DFT results

| crystal | space group | system | functional | volume [Å³ per atom] | experimental value |
|---|---|---|---|---|---|
| MgZn2Se2Te | P3m1 | - | HSE | 26 | - |
| orthorhombic Nb₃B₄ | No. 71 | - | r²SCAN | 10 | volume 10.97 Å³/atom (diffraction) |
| orthorhombic GaInW₂O₈ | No. 44 | pressurized to 1.5 GPa | HSE12 | 11 | - |
| ZrNbP | I4/mmm | - | HSE | 17 | ZrNbP (Pnma): volume 17.08 Å³/atom (diffraction) |
| monoclinic La₆AsP₃Se₂ | No. 5 | - | r2SCAN+SOC | 28 | - |
| cubic AuFe₄Sc | No. 216 | - | r²SCAN | 14 | - |
| rhombohedral Mo₃S₅Se | No. 146 | - | vdW-DF2 | 21 | - |
| BaSrAg2Ge6 | Amm2 | - | WC | 22 | - |
| Rb2HgGeSe4 | I-42m | - | rSCAN | 30 | - |
| VTa | Cmmm | - | WC | 16 | - |
| orthorhombic Sn₂Rh₂CaSr | No. 74 | - | r2SCAN+D3(BJ)-ATM | 24 | - |
| cubic Zn₄SO₃ | No. 215 | - | GGA-PBEsol | 13 | - |